Calculated properties

Ga3SbS4 [I4/mmm] by PBE → lattice parameter along the a axis 5.475 Å, unit-cell parameter c 10.89 Å
ordered Sn0.4Si0.6C [P3m1] by SevenNet-0 (machine-learned potential) → elastic modulus C44 89.09 GPa
ordered Hf0.5Ti0.5Si [R-3m], (11-20) slab, 7.6 Å film by r2SCAN → near-Fermi-level density of states (DOS, window half-width ≈ 0.2 eV) 0.756 states/eV per atom
ordered SnSe0.5S1.5 [R-3m] by PBE → mixing enthalpy with respect to Fd-3m SnS2 and Fd-3m SnSe2 2.426 meV/atom
HfTiO4 [P21/m], (010) surface, 3.6 Å film by PBEsol → E_vac − E_VBM 7.85 eV
Al3Ga2InTe6, sheet by LDA (remark: doubtful) → electron affinity 3.68 eV
ordered ZnS0.5Se0.5 [R3m], (11-20) slab, 3.9 Å film by PBEsol → E_vac − E_VBM 5.94 eV
Fe2KAs2 [I4/mmm], V_K^0, 25-atom cell, from the pure elements by SevenNet-0 (machine-learned potential) → formation enthalpy 1.27 eV
Mo2Ti2CN3 [Imm2], (100) slab, 4.3 Å film by MACE-MPA-0 (machine-learned potential) → surface energy 2.28 J/m^2
galena (lead sulfide) [Fm-3m], (001) slab, 17.7 Å film by revPBE → electron affinity 3.23 eV; vs expt.: PbS (Fm-3m): electron affinity = 4.6 eV (300 K)
PtSnS2Se2 [P3m1], Se_Sn^0, 24-atom cell by PBE+D3(BJ) → average nearest-neighbor outward relaxation at the defect site -0.020 Å, greatest distance moved by any host atom 0.022 Å
ordered W0.5Mo0.5S2 [C2/m], sheet, 2 layers by LDA → calculated bandgap energy 1.17 eV; vs expt.: W0.5Mo0.5S2 (alloy, P63/mmc): band gap = 2.2 eV (1 layer, 300 K, scanning tunnelling spectroscopy)